First-principles data

SevenNet-l3i5 (machine-learned potential) run on wurtzite copper monochloride finished: volume = 20 Å³ per atom [expt.: volume = 21.25 Å³/atom (diffraction)]
PBEsol run on Pb₄SnS₅ (space group #139) finished: volume = 25 Å³ per atom
r2SCAN run on fcc cobalt metal finished: volume = 11 Å³ per atom [expt.: volume = 11.13 Å³/atom (291 K, diffraction)]
EAM (force field) run on Fe₄Co₃Ni (space group #229) finished: volume = 11 Å³ per atom
PBEsol run on Sc₂AlGaN₄ (space group #8) finished: volume = 10 Å³ per atom
LAK run on Si₂CGe (space group #156), -3.6% [0001] uniaxial strain finished: volume = 15 Å³ per atom
MACE-MPA-0 (machine-learned potential) run on Y2Pb2O7 (space group Fd-3m) finished: volume = 14 Å³ per atom
MACE-MPA-0 (machine-learned potential) run on SnSi5 (space group P-6m2) finished: volume = 23 Å³ per atom
LDA run on W2SSe3 (space group P3m1) finished: volume = 19 Å³ per atom
PBE run on TaWMoN3 (space group R3), -0.75% biaxial strain in the (0001) plane finished: volume = 10 Å³ per atom
PET-OMAD-S (machine-learned potential) run on TiNbGe₄ (space group #22), at p = 10 GPa finished: volume = 15 Å³ per atom
PBE run on palladium ditelluride (PdTe₂) (space group #164), at p = 2 GPa finished: volume = 25 Å³ per atom [expt.: PdTe2 (P-3m1) at ambient pressure: volume = 23.90 Å³/atom (113 K, diffraction)]
SevenNet-l3i5 (machine-learned potential) run on SnGeSb2Te5 (space group P1), P1 order with 44% unlike pairs finished: volume = 34 Å³ per atom
PW91 run on wurtzite Si₀.₅Ge₀.₅ finished: volume = 22 Å³ per atom
PBEsol run on In3AlO6 (space group R3), +1% biaxial strain in the (11-20) plane finished: volume = 12 Å³ per atom
BKS (force field) run on SiO2 (space group C2221) finished: volume = 15 Å³ per atom [expt.: volume = 15.08 Å³/atom (diffraction)]